Simulation summary

| crystal | symmetry | system | method | remark | result | experimental value |
|---|---|---|---|---|---|---|
| SiSn | F-43m | (110) surface, 6.4 Å film, hydrogen-capped | GGA-PBEsol | - | IP 4.68 eV | - |
| YInGa₂O₆ | R3 | - | GGA-PBEsol | - | calculated maximum bandgap in the neighbourhood of the Fermi energy 2.131 eV; calculated electronic gap between occupied and empty levels 2.131 eV | - |
| Mg₉Te₈S | R3m | distant pair | r²SCAN | - | pair interaction energy E_int (negative values indicate attraction) -0.102 eV | - |
| Li₃TlTeSe₂ | P4/mmm | - | revPBE | - | volume per atom 28.5 A^3/atom | - |
| TiHfO₄ | F-43m | substitutional erbium on the hafnium site (ErHf), 1 of 4 replaced | GGA-PBEsol | - | calculated maximum bandgap in the neighbourhood of the Fermi energy 3.470 eV; calculated electronic gap between occupied and empty levels 0.000 eV | TiHfO4 (orthorhombic, Pbcn): optical gap = 3.42 eV (film, annealed, indirect allowed transition, XPS Hf:Ti 0.38:0.62, optical absorption) |
| Ga₅AlAs₆ | Cm | substitutional tin on the gallium site (SnGa) (site 3 of 3), dopant: Sn, 20% | GGA-PBE | - | calculated electronic gap between occupied and empty levels 0.000 eV | - |
| antimony sulfide bromide | Pnma | substitutional arsenic on the sulfur site (AsS), 1 of 8 replaced | PBE+D3(BJ) | - | a-axis length 8.249 Å; length of lattice vector b 3.930 Å; lattice parameter c 9.703 Å; avg. dopant–NN distance (3 neighbors) 2.728 Å; volumetric strain based on volume per atom 0.609 % | - |
| SnSi6C7 | R3m | Ga substituting for Si (site 5 of 6), 16.7% Ga | GFN1-xTB (tight binding) | - | calculated maximum bandgap in the neighbourhood of the Fermi energy 1.570 eV; calculated electronic gap between occupied and empty levels 0.000 eV | - |
| Mg₃CdSSeTe₂ | Pmm2 | - | GGA-PBEsol | - | formation energy per atom -0.88 eV/atom | - |
| NbSb₃O₁₀ | Cm | - | SevenNet-0 (machine-learned potential) | - | incompressibility 98 GPa | - |
| BiSbTe₃ | - | neutral antisite bismuth on the antimony sublattice (BiSb) in a sheet, 20-atom simulation cell, with respect to the elemental phases | MACE-MPA-0 (machine-learned potential) | - | E_f -0.29 eV | - |
| L10 CoPt | P4/mmm | (110) surface, 7.5 Å film | GGA-PBEsol | - | vacuum work function 5.20 eV | - |
| InScO₃ (1 0 0) | C2/m | t_film = 11.5 Å | LDA | - | IP 6.32 eV | - |
| InAlPAs | R3m | substitutional tin on the indium site (SnIn), 1 of 7 replaced | GGA-PBEsol | - | a-axis length 4.078 Å; lattice parameter c 20.14 Å; avg. dopant–NN distance (4 neighbors) 2.585 Å; volumetric strain based on volume per atom 0.462 % | - |
| Zr₂Ta₅C₇ | P-1 | - | r²SCAN | - | near-Fermi-level density of states (DOS, window half-width ≈ 0.4 eV) 0.279 states/eV per atom | - |
| θ-aluminum(III) oxide | - | neutral lithium interstitial (Liᵢ), 30-atom simulation cell, Al-rich chemical potentials | SevenNet-0 (machine-learned potential) | - | E_f 1.79 eV | - |
| HfTaSe₄ | - | substitutional bismuth on the selenium site (BiSe) (next to 2 Hf and 1 Ta) in a sheet, dopant: Bi, 12.5% | LDA | - | near-Fermi-level density of states (DOS, window half-width ≈ 0.4 eV) 0.414 states/eV per atom | - |
| tetragonal BiOCl | P4/nmm | sheet, 2 layers | r2SCAN+D4 | - | IP 7.81 eV | - |
| HfTiN | Cmmm | - | GGA-PBE | - | near-Fermi-level density of states (DOS, window half-width ≈ 0.4 eV) 0.466 states/eV per atom | - |
| HfRe₂ (10-10) | P6₃/mmc | t_film = 13.6 Å | optB88-vdW | - | calculated band gap E_g 0.00 eV | bulk HfRe2 (P63/mmc): band gap = 0 eV (a metal, no gap) |
| YScInN₃ (11-20) | P3m1 | t_film = 8.4 Å | SevenNet-l3i5 (machine-learned potential) | - | E_surf 1.81 J/m2 | - |
| Fe2TiO5 | Cmcm | (001) surface, 10.1 Å film | GGA-PBE | not the ground state | mean nearest-neighbour (NN) spacing 1.893 Å; slab thickness between the outermost nuclei 8.688 Å; smallest interatomic separation 1.786 Å | - |
| CaF2 | - | (010) film, about 7 Å thick, with Br for the outermost F | GGA-PBEsol | - | IP 7.50 eV | - |
| In₃GaP₄ | P-43m | - | GGA-PBE | - | mass density 4.474 g cm⁻³; mean nearest-neighbour (NN) spacing 2.477 Å; a-axis length 5.845 Å; mean interatomic distance between indium and its 4 nearest neighbouring atoms 2.570 Å; mean interatomic distance between gallium and its 4 nearest neighbouring atoms 2.421 Å | - |